Computed values

PBEsol predicts that Li5Ag (P-62m) has a formation energy from the elements of -0.09 eV atom⁻¹. HSE06 predicts that orthorhombic platinum sulfide Pt3S (Cmcm, #63) has a formation energy from the elements of -0.11 eV atom⁻¹. PET-OMAD-S (machine-learned potential) gives tetragonal lithium beryllium phosphide LiBeP (P4/nmm, #129) (uniaxial [001] strain of +1.5%) a lattice thermal conductivity at 300 K, averaged over x, y and z of 9.303 W/m·K, a phonon thermal conductivity κ_ph in the plane normal to c at 300 K of 11.66 W/m·K, a lattice contribution to the c-axis thermal conductivity at 300 K of 4.587 W/m·K and a directionally averaged lattice thermal conductivity at 300 K without isotope scattering of 9.418 W/m·K. r2SCAN predicts that In2ScAlAs4 (R3m) (on the lattice of In2GaAlAs4) has an average nearest-neighbor distance of 2.523 Å and an average of the 4 shortest interatomic distances from the Sc site of 2.573 Å. LDA predicts that orthorhombic VCu intermetallic (Cmmm, #65) has a calculated electronic band gap of 0.00 eV. HSE06 gives ZrNi2P2 (I4/mmm) (remark: without LO-TO splitting) a highest-frequency Γ mode without LO–TO splitting of 487 1/cm. PBEsol predicts that InGa2B2Sb5 (R3m) has a min. optical phonon freq. at Γ (imag. as negative) of 29.45 1/cm. PBEsol predicts that monoclinic lithium calcium cadmium telluride Li2CaCd2Te4 (C2/m, #12) has a formation energy from the elements of -0.77 eV atom⁻¹. r2SCAN gives orthorhombic Mg4MnSe2Te3 (Imm2, #44) (in the Cd4MnSe2Te3 lattice) a largest single-site spin moment (m_max) of 4.608 Bohr magnetons. PBEsol predicts that tetragonal strontium calcium telluride Sr4CaTe5 (I4/mmm, #139) (remark: without LO-TO splitting) has a highest-frequency Γ mode without LO–TO splitting of 173 1/cm. HSE06 gives rhombohedral InAl3Sb3As (R3m, #160) a calculated electronic band gap of 0.44 eV. rVV10 gives rhombohedral Sn2Ge3SeTe4 (R3m, #160) a compression modulus of 34 GPa. WC predicts that orthorhombic strontium magnesium palladium silicide SrMgPdSi2 (F222, #22) has a calculated electronic band gap of 0.00 eV. vdW-DF-cx predicts that tetragonal strontium aluminum oxide Sr3Al2O6 (I4/mmm, #139) has a formation energy from the elements of -3.21 eV atom⁻¹. Experimentally, Sr3Al2O6 (Pa-3) has a formation enthalpy of -844.79 kcal/mol (298 K). WC gives rhombohedral lanthanum indium sulfide LaInS2 (R-3m, #166) a calculated direct band gap of 1.786 eV. optB86b-vdW predicts that trigonal tantalum titanium tin carbide TaTiSn2C4 (P3m1, #156) (remark: doubtful: it includes the strain energy of another functional's geometry) has a formation energy from the elements of 0.39 eV atom⁻¹. PBEsol predicts that monoclinic barium silver titanium fluoride BaAg2TiF8 (P2/m, #10) (biaxially strained by -0.75% in the (100) plane) has a min. optical phonon freq. at Γ (imag. as negative) of 38.84 1/cm, a mean high-frequency relative permittivity of 3.039 and an orientationally averaged refractive index in the long-wavelength limit of 1.743. LC-ωPBE gives YScAl2N4 (P4mm) a calculated electronic band gap of 6.12 eV. r2SCAN gives zinc-blende SiGe a unit cell dimension a of 5.545 Å, a ρ_calc of 3.923 g cm⁻³, an average nearest-neighbor distance of 2.401 Å and a mean separation ⟨d⟩ between germanium and its 4 closest neighbors of 2.401 Å. HSE06 gives FeCo2Ga (Fm-3m) (+2.4% biaxial strain in the (001) plane, other dimensions held) a net spin moment of 1.62 μB/atom. In experiments on unstrained FeCo2Ga (Fm-3m), the saturation moment per atom is 1.292 μB. PBEsol gives monoclinic strontium calcium cadmium selenide SrCa4CdSe6 (C2/m, #12) a v_t (polycrystal) of 2.588 km s⁻¹ and a Debye temperature (elastic) of 290.7 K. optB88-vdW predicts that tetragonal tantalum silicide Ta2Si (I4/mcm, #140) has a min. optical phonon freq. at Γ (imag. as negative) of 96.83 1/cm. PBE0 predicts that tetragonal Al4SbAsBi2 (I-4, #82) has an average volume per atom of 28.7 Å3/atom. rVV10 gives trigonal V3MoS5Se3 (P3m1, #156) a formation energy from the elements of -0.85 eV atom⁻¹.